With r²SCAN+rVV10, we obtain for La2Ti3O8I2 (space group Pbcn) a volumetric mass density of 5.27 g/cm3, a signed distance to the hull of all other phases (positive above) of 93 meV/atom and an atomization energy per atom of 6.44 eV atom⁻¹.

Calculations on monoclinic arsenic triselenide (space group P2$_1$/c, monoclinic) with r²SCAN+rVV10 yield a cell volume per atom of 26.1 Å³ per atom. Measurements on it find a volume of 25.93 Å³/atom (diffraction).

Calculations on Ag4TeSe2 (space group P1) with GW (G0W0@r²SCAN) yield a calculated bandgap of 0.87 eV.

With r²SCAN+U, we obtain for HfVO4 (space group P2/c) a magnetic moment of 0.00 μ_B/atom.

Calculations on CrGeO$_4$ (space group I4$_1$md, tetragonal) (double counting: following, kelvin: 600) with r²SCAN+DMFT at 600 K, paramagnetic yield a maximum single-axis long-lived local moment of the paramagnetic phase from DMFT of 2.00 μ_B.

With r²SCAN+rVV10, we obtain for BiKTe$_2$ (space group R-3m, rhombohedral) a volumetric mass density of 5.75 g/cm3, a signed distance to the hull of all other phases (positive above) of -60 meV/atom and an atomization energy per atom of 2.85 eV atom⁻¹.

Calculations on the Mn$_3$Mo$_3$B$_8$(111) surface (space group Pmm2, orthorhombic) with r2SCAN yield a γ$_{surf}$ of 2.21 J/m².

With HSE06, we obtain for Ta2O5 (space group Pnma) a calculated bandgap of 4.56 eV. Experimentally, Ta2O5 (phase not stated) has a band gap of 3.85 eV (crystalline).

Calculations on Cu$_4$Y$_3$Ge$_4$ (space group Immm, orthorhombic) with r2SCAN yield a volumetric mass density of 7.00 g/cm3, a signed distance to the hull of all other phases (positive above) of -21 meV/atom, an atomization energy per atom of 4.64 eV atom⁻¹ and an electronic DOS g(E$_F$) of 0.19 per eV per atom.

Calculations on the (100) surface of MnIrO4 (space group I41md) with r2SCAN yield a γ$_{surf}$ of 1.42 J/m².

Calculations on Al$_8$Rh (space group I4/mmm, tetragonal) with r2SCAN yield a magnetic moment of 0.00 μ_B/atom.

With r²SCAN+D4, we obtain for the C$_6$O$_3$N$_6$(10-2) surface (space group P2$_1$, monoclinic) a γ$_{surf}$ of 0.13 J/m².

With r2SCAN, we obtain for NiZr$_3$O (space group Cmcm, orthorhombic) a volumetric mass density of 7.22 g/cm3, a signed distance to the hull of all other phases (positive above) of -25 meV/atom, an atomization energy per atom of 6.30 eV atom⁻¹ and an electronic DOS g(E$_F$) of 0.63 per eV per atom.

With r²SCAN+rVV10, we obtain for Mg3Si2O5(OH)4 (space group P31m) a K$_0$ of 79 GPa.

With r2SCAN, we obtain for AlNi$_2$Dy$_2$ (space group Immm, orthorhombic) a G-modulus of 38 GPa and a Young modulus of 102 GPa.

Calculations on UNiBa$_2$O$_6$ (space group Fm-3m, cubic) with r²SCAN+U (remark: the magnetic order is undecided) yield a magnetic moment of 0.20 μ_B/atom.